First-principles data

CaTi5O11 [Pnma] by DFT (r2SCAN) -> volume 11.9 Å³/atom
TaNiAs [Pnma] by DFT (PBEsol) -> volume 13.8 Å³/atom
Ca2Al3Ge [R-3m] by DFT (r2SCAN) -> volume 20.7 Å³/atom
Cd2P2Se6 [R-3] by r²SCAN+rVV10 -> volume 24.8 Å³/atom
CaLaFeTiO6 [P2_1] by DFT (r2SCAN) -> volume 11.7 Å³/atom
Li12Fe3Ge(HPO4)4(PO4)4 [P-1] by r²SCAN+U -> volume 9.7 Å³/atom
ZnO [F-43m] by DFT (r2SCAN) -> volume 11.8 Å³/atom; vs measured: ZnO (P63mc): volume 11.90 Å³/atom (293 K, diffraction)
Y3ZrO [Pm-3m] by DFT (r2SCAN) -> volume 23.3 Å³/atom
V12IrGe3 [Pmmm] by DFT (r2SCAN) -> volume 13.3 Å³/atom
rhombohedral double perovskite Ba2BiSbO6 by r²SCAN+rVV10 -> volume 15.6 Å³/atom; vs measured: volume 15.66 Å³/atom (diffraction)
Mn2NiPtSb2 [I-42d] by DFT (r2SCAN) -> volume 18.5 Å³/atom
B2S3 [Cmcm] by DFT (r2SCAN) -> volume 22.9 Å³/atom; vs measured: B2S3 (P21/c): volume 20.04 Å³/atom (diffraction)
Sb4SeS2 [R-3m] by optB88-vdW -> volume 27.6 Å³/atom
Ag7PbCd4Ge4S16 [P1] by r²SCANh -> volume 23.6 Å³/atom
La6Sn3O2 [I4/mmm] by r²SCAN+rVV10 -> volume 28.9 Å³/atom
Ba3Au3Zn2 [Cmcm] by DFT (r2SCAN) -> volume 29.6 Å³/atom
Lu3Ni2Ga4 [Pnma] by DFT (r2SCAN) -> volume 17.6 Å³/atom
Ag18ScIn8Al9O36 [P-3m1] by r²SCANh -> volume 12.7 Å³/atom
Ca3V5O12 [Ia-3d] by DFT (r2SCAN) -> volume 11.9 Å³/atom
K2Zn3Se4 [Ibam] by r²SCAN+rVV10 -> volume 25.1 Å³/atom
Hf2ZrC3 [P-3m1] by DFT (r2SCAN) -> volume 12.7 Å³/atom
CaZn7Ga16Ge8N32 [I-42m] by r²SCANh -> volume 11.4 Å³/atom
Y16Mo15O48Te [P-1] by r²SCAN+U -> volume 12.5 Å³/atom
Zr5NiSb3 [P6_3/mcm] by DFT (PBEsol) -> volume 20.0 Å³/atom